We ran PET-OMAD-S (machine-learned potential) on Hg2ZnS2Se (space group P3m1) (remark: without LO-TO splitting) and found that its highest phonon wavenumber at q = 0 (without LO–TO splitting) is 289 1/cm.

When Na<sub>2</sub>PdC<sub>2</sub> (space group #164) (+1.2% biaxial strain in the (0001) plane) is calculated with PBEsol (remark: doubtful), the hole effective mass m<sub>h</sub>* harmonically averaged over directions is 0.731 m₀.

When SbVTe4 (space group P-6m2) is calculated with PBE+D3(BJ), the heat of formation is -0.06 eV per atom.

We ran RPBE on HfN (space group P63/mmc) and found that its calculated band-gap energy is 0.00 eV. When HfN (Fm-3m) is measured, the band gap is 0 eV (a metal, no gap).

When HfMoN<sub>2</sub> (space group #58) (+1% uniaxial strain along [010], other dimensions held) is calculated with PBEsol, the average nearest-neighbour interatomic distance is 2.226 Å, the shortest center-to-vertex distance in the N coordination polyhedron is 2.224 Å and the largest N–ligand distance in the first coordination shell is 2.237 Å.

When CdZn3Se2Te2 (space group Pm) (at 1 GPa) is calculated with LDA, the average electron effective mass is 0.07 m₀.

When rock-salt AgBr (+1% biaxial strain in the (111) plane) is calculated with GFN1-xTB (tight binding), the volume is 25.2 A^3/atom. In the lab, unstrained AgBr (Fm-3m) shows a volume of 24.04 Å³/atom (diffraction).

When AlB2-type HfB<sub>2</sub> (+0.8% uniaxial strain along [0001]) is calculated with LDA, the average DOS within approximately ±0.2 eV of the Fermi level is 0.098 states/eV per atom, the strain energy E<sub>s</sub> is 0.644 meV/atom and the uniaxial stress σ (positive in tension) is 3.446 GPa.

When Sr<sub>2</sub>ZrSnO<sub>6</sub> (space group #123) (at 3 GPa) is calculated with PET-OMat-S (machine-learned potential), the volume is 14.0 A^3/atom.

We ran r2SCAN on Na<sub>4</sub>MoWO<sub>8</sub> (space group #216) (+2.4% uniaxial strain along [110]) and found that its volume is 13.5 A^3/atom.

When rock-salt HgTe is calculated with PBEsol, the bulk modulus B<sub>0</sub> is 60 GPa. In the lab, HgTe (F-43m) shows a bulk modulus of 42.3 GPa.

We ran SevenNet-l3i5 (machine-learned potential) on TaVTe<sub>2</sub> (space group #166) (remark: doubtful: it relaxed to a cell whose proportions differ from the given one's by over 8%) and found that its C<sub>44</sub> is 18.94 GPa, its ν<sub>H</sub> is 0.414, its longitudinal sound velocity v<sub>l</sub> (polycrystalline) is 3.687 km/s, its shear sound speed (polycrystalline) is 1.415 km/s and its Debye temperature from elastic constants is 169.0 K.

When Ba<sub>2</sub>InNbO<sub>6</sub> (space group #123) is calculated with HSE06@PBE, the calculated band-gap energy is 1.99 eV.

When GdZn<sub>3</sub> (space group #47) is calculated with LDA (VWN) (remark: not the ground state), the average DOS within approximately ±0.2 eV of the Fermi level is 0.902 states/eV per atom, the average electron speed at the Fermi level is 3.923 10⁵ m/s, the spin polarisation of the electronic states near the Fermi level is -17.25 % and the highest spin magnetic moment among all atomic sites is 7.129 Bohr magnetons.

We ran PBEsol+D3(BJ) on ZnSnO<sub>2</sub> (space group #99) and found that its average electron effective mass is 0.33 m₀.

We ran r2SCAN on HfWO<sub>5</sub> (space group #5) (+3.6% biaxial strain in the (100) plane) and found that its calculated band-gap energy is 2.64 eV.